Within r2SCAN, SrNb$_8$O$_{14}$ in #55 is found to have a formation energy of -2.8 eV per atom.
Ti$_2$TaMo$_2$ in #139 was studied in r2SCAN, where its formation energy equals -0.1 eV per atom.
Within r2SCAN, a neutral vacant S site in SiAsS in #2 (μ_S at the S-rich limit) is found to have a formation energy of 2.3 eV.
Ba$_5$SrO$_6$ in #12 was studied in r2SCAN, where its depth of the self-trapped hole's level equals 0.85 eV, its hole self-trapping energy equals 0.25 eV and its depth of the level of a hole self-trapped on O equals 0.85 eV.
The (10-14) surface of CeThN2 in R-3m was studied in RPBE, where its adsorption energy of O by RPBE equals -1.553 eV.
ordered Sn$_{0.2}$Ge$_{0.8}$O$_2$ in #2 was studied in HSE06, where its calculated least direct gap equals 3.47 eV, its calculated band gap with spin-orbit coupling equals 3.47 eV, its density equals 6.44 g/cm³ and its energy above competing phases equals 28 meV/atom.
the (10$\bar{1}$$\bar{1}$) CdI2-type titanium ditelluride surface was studied in r2SCAN, where its work function equals 5.3 eV. As measured, TiTe2 (1T-CdI2 type, P-3m1) has a work function of 5.5 eV ((001) face, very-low-energy electron diffraction).
Pd$_3$InSb$_2$ in #63 was studied in r2SCAN, where its bulk modulus equals 115 GPa.
Within the study of adsorption in HSE06+D4 (starting from r2SCAN+rVV10's structures), the (001) Ag$_2$CdSnTe$_4$ surface in #121 is found to have an adsorption energy of O by HSE06+D4 of 1.94 eV, an adsorption energy of S by HSE06+D4 of 0.80 eV and an adsorption energy of O less that of S by HSE06+D4 of 1.137 eV.
the (11$\bar{2}$3) HgGa$_4$As$_4$S surface in #160 was studied in r2SCAN+rVV10, where its surface energy equals 0.8 J/m².
Within r2SCAN, the (301) surface of CrPd8 in I4/mmm is found to have an adsorption energy of whole H2S in r2SCAN of -0.86 eV.
A (010) slab of strontium hafnate (SrHfO$_3$) in #62 was studied in r2SCAN, where its surface energy equals 1.3 J/m².
Ag$_2$HgGeTe$_2$Se$_2$ in #5 was studied in HSE06+D3, where its volume equals 28 Å³ per atom.
Gd8Lu7IrO24 in P-1 was studied in r2SCAN, where its calculated band gap equals 2.6 eV.
The (01-18) surface of Ti3TaC2N2 in R-3m was studied in the study of adsorption in HSE06 (starting from r2SCAN's structures), where its adsorption energy of O by HSE06 equals -0.241 eV.
Within r2SCAN+rVV10, NbIn15As16 in I-43m is found to have a volume of 28 Å³ per atom.